DFT results

According to PBEsol, lanthanum orthophosphate [I41/amd] has a shear modulus (Hill average) of 37.71 GPa, a Young's modulus (Hill average) of 102.8 GPa, an elastic constant C11 of 215.1 GPa, an elastic constant C12 of 29.01 GPa and an elastic constant C13 of 91.83 GPa. Experiment gives LaPO4 (monazite, P21/c) a shear modulus of 52 GPa and a Young's modulus of 140 GPa.
According to PBEsol, wurtzite carborundum (+1% equibiaxial strain in (10-10)) has a shear modulus (Hill average) of 182.5 GPa, a Young's modulus (Hill average) of 423.5 GPa, an energy relative to the unstrained cell of 3.399 meV/atom, a mean in-plane stress, positive in tension of 5.361 GPa and a Poisson's ratio (Hill average) of 0.160. As measured, unstrained SiC (6H, P63mc) has a Young's modulus of 450 GPa (approximate value). As measured, unstrained SiC (phase not stated) has a Poisson's ratio of 0.17 (dense ceramic). As measured, unstrained SiC (α, P63mc) has a shear modulus of 200 GPa.
According to PET-OMAD-S (machine-learned potential), calcium difluoride [Fm-3m] (at 4 GPa) has a shear modulus (Hill average) of 49.68 GPa, a Young's modulus (Hill average) of 129.2 GPa, an elastic constant C11 of 196.1 GPa, an elastic constant C12 of 64.00 GPa, an elastic constant C44 of 41.02 GPa and a Poisson's ratio (Hill average) of 0.301. Measurements on CaF2 (Fm-3m) at ambient pressure find a Young's modulus of 96 GPa, a C11 of 165.1 GPa (single crystal, 300 K), a C44 of 33.7 GPa (single crystal, 298 K, adiabatic) and a Poisson's ratio of 0.284 (273.1 K, Hill average of single-crystal constants). Measurements on CaF2 (cubic, Fm-3m) at ambient pressure find a C12 of 46 GPa (single crystal, 298 K). Measurements on CaF2 (fluorite, Fm-3m) at ambient pressure find a shear modulus of 42.5 GPa.
At the PET-OMAD-S (machine-learned potential) level, In3Pd2 [P-3m1] shows a shear modulus (Hill average) of 36.84 GPa, a Young's modulus (Hill average) of 98.57 GPa, an elastic constant C11 of 143.8 GPa, an elastic constant C12 of 82.04 GPa, an elastic constant C13 of 67.10 GPa and an elastic constant C33 of 195.2 GPa.
At the PBEsol level, sodium yttrium sulfide [R-3m] (at 1 GPa) shows a shear modulus (Hill average) of 33.97 GPa, a Young's modulus (Hill average) of 84.08 GPa, an elastic constant C11 of 117.9 GPa, an elastic constant C12 of 32.06 GPa and an elastic constant C13 of 29.71 GPa.
At the PET-OMAD-S (machine-learned potential) level, caesium auride [Pm-3m] shows a shear modulus (Hill average) of 8.30 GPa, a Young's modulus (Hill average) of 21.08 GPa, an elastic constant C11 of 23.45 GPa, an elastic constant C12 of 11.18 GPa, an elastic constant C44 of 10.16 GPa and a Poisson's ratio (Hill average) of 0.270.
According to PBEsol, tetragonal silicon(IV) sulfide [I-42d] (-3% equibiaxial strain in (001)) has a shear modulus (Hill average) of 20.50 GPa, a Young's modulus (Hill average) of 49.96 GPa, an elastic constant C11 of 56.05 GPa, an elastic constant C12 of -1.31 GPa and an elastic constant C13 of 31.51 GPa.
According to PBEsol, rock-salt SrO [Fm-3m] has a shear modulus (Hill average) of 59.95 GPa, a Young's modulus (Hill average) of 148.3 GPa, an elastic constant C11 of 185.5 GPa, an elastic constant C12 of 48.13 GPa, an elastic constant C44 of 54.74 GPa and a Poisson's ratio (Hill average) of 0.237. When SrO (Fm-3m) is measured, the shear modulus is 59 GPa (rocksalt), the Young's modulus is 143 GPa (cubic, polycrystal, 293 K, isotropic average from single-crystal data), the C11 is 175.47 GPa (rock salt, 298 K), the C12 is 46 GPa (rocksalt), the C44 is 59 GPa (rock salt, single crystal) and the Poisson's ratio is 0.21 (cubic, polycrystal, 293 K).
At the PBEsol level, zinc-blende cadmium(II) selenide shows a shear modulus (Hill average) of 15.61 GPa, a Young's modulus (Hill average) of 42.62 GPa, an elastic constant C11 of 64.56 GPa, an elastic constant C12 of 46.55 GPa, an elastic constant C44 of 22.56 GPa and a highest zone-centre vibration of the computed cell of 183.5 cm⁻¹. Measurements on CdSe (F-43m) find a Young's modulus of 53 GPa (film, on GaSb (211)B substrate, nanoindentation). Measurements on CdSe (P63mc) find a shear modulus of 15.3 GPa.
According to PBEsol, GaInP2 [P3m1] has a shear modulus (Hill average) of 39.37 GPa, a Young's modulus (Hill average) of 100.1 GPa, an elastic constant C11 of 127.0 GPa, an elastic constant C12 of 48.50 GPa and an elastic constant C13 of 36.95 GPa.
According to PET-OMAD-S (machine-learned potential), InB3P4 [P-43m] has a shear modulus (Hill average) of 70.70 GPa, a Young's modulus (Hill average) of 178.5 GPa, a highest zone-centre vibration of the computed cell of 655.5 cm⁻¹, an energy of mixing from InP and BP in the F-43m structure of 400.4 meV/atom, a Poisson's ratio (Hill average) of 0.263 and a Vickers hardness (empirical estimate) of 10.68 GPa.
According to PET-OMAD-S (machine-learned potential), RuSe2 [Pnnm] has a shear modulus (Hill average) of 77.38 GPa, a Young's modulus (Hill average) of 194.6 GPa, a Poisson's ratio (Hill average) of 0.258, a longitudinal speed of sound in a polycrystal of 5.442 km/s, a transverse speed of sound in a polycrystal of 3.110 km/s and an elastic Debye temperature of 393.2 K.